We ran GGA-PBEsol on the v<sub>N</sub> (q = 0) defect (site 2 of 8) in GeSi<sub>2</sub>N<sub>4</sub> (space group Pm) (28-atom host supercell, chemical potentials taken from the elemental phases) (remark: doubtful: it includes the strain energy of another functional's geometry) and found that its E<sub>f</sub> is 4.25 eV.
When ordered Sn<sub>0.25</sub>Ge<sub>0.25</sub>Si<sub>0.5</sub>O<sub>2</sub> (space group Immm) is calculated with GGA-PBEsol, the m<sub>h</sub>* (harmonic average over directions) is 1.310 m_0 and the ΔH<sub>mix</sub> relative to GeSiO<sub>4</sub> (Cmmm) and SnSiO<sub>4</sub> (Cmmm) is 22.41 meV/atom.
When a (110)-oriented Cs<sub>2</sub>TiCl<sub>4</sub>Br<sub>2</sub> surface (space group Imm2) (18.0 Å thin film) is calculated with revTPSS (remark: doubtful: it includes the strain energy of another functional's geometry), the surface formation energy is 0.04 J/m².
When the Zr<sub>Nb</sub> defect in ordered Ta<sub>0.5</sub>Nb<sub>0.5</sub>Al<sub>3</sub> (space group P4/mmm) (substituted fraction x = 1/4) is calculated with PET-OMat-S (machine-learned potential), the energy of substitution is -0.09 eV.
When the Ti<sub>Sc</sub> defect in ScNi<sub>2</sub> (space group Fd-3m) (substituted fraction x = 1/8) is calculated with GGA-PBEsol, the DOS within ~0.4 eV of E<sub>F</sub> is 0.865 states/eV per atom.
We ran r2SCAN+SOC on a (0001)-oriented D019 Mg<sub>3</sub>Sn surface (5.2 Å thin film) (remark: doubtful: it includes the strain energy of another functional's geometry) and found that its surface formation energy is 0.57 J/m².
When a (010)-oriented ordered WGe<sub>0.5</sub>Si<sub>1.5</sub> surface (space group Amm2) (6.9 Å thin film) is calculated with GGA-PBEsol, the ⟨d<sub>NN</sub>⟩ is 2.532 Å, the separation of the film's two opposite outermost atomic planes is 5.068 Å and the minimum distance between any two atoms is 2.465 Å.
We ran HSE06@PBE on a (100)-oriented ordered Ga<sub>0.2</sub>Al<sub>0.8</sub>P surface (space group Imm2) (5.8 Å thin film) and found that its calculated smallest direct gap is 1.284 eV.
We ran GGA-PBE on Hg3Zn2SeTe4 (space group Cm) and found that its minimum distance between any two atoms is 2.587 Å.
When cobalt dichloride (space group C2/m) is calculated with HSE, the maximum spin magnetic moment on a single atom is 2.690 μ_B. Measurements on CoCl2 (rhombohedral, R-3m) find an ordered moment of 3.1 μB (for Co, neutron diffraction).
When Cs<sub>2</sub>SnI<sub>3</sub>Cl<sub>3</sub> (space group Fmm2) is calculated with GGA-PBEsol, the electron band mass is 0.41 m_0.
When a (110)-oriented 3C-carborundum surface (9.2 Å layer with hydrogen surface passivation) is calculated with DFT-LDA, the EA is 3.29 eV.
We ran PET-OMat-S (machine-learned potential) on a neutral Mn vacancy in MnNi2In (space group Fm-3m) (32-atom cell, from the pure elements) and found that its E<sub>f</sub> is 1.48 eV.
When YPb<sub>3</sub> (space group Pm-3m) is calculated with GGA-PBE, the V/N is 29.4 A^3/atom. In experiments on it, the volume is 27.89 Å³/atom (diffraction).
We ran r²SCAN on a two-dimensional crystal of boric oxide (space group R-3c) (3L) and found that its ionization potential (IP) is 7.56 eV.
We ran PET-MAD-S 1.6 (machine-learned potential) on the (100) surface of monoclinic InGaO3 (space group C2/m) (12.7 Å film) and found that its surface formation energy is 0.57 J/m².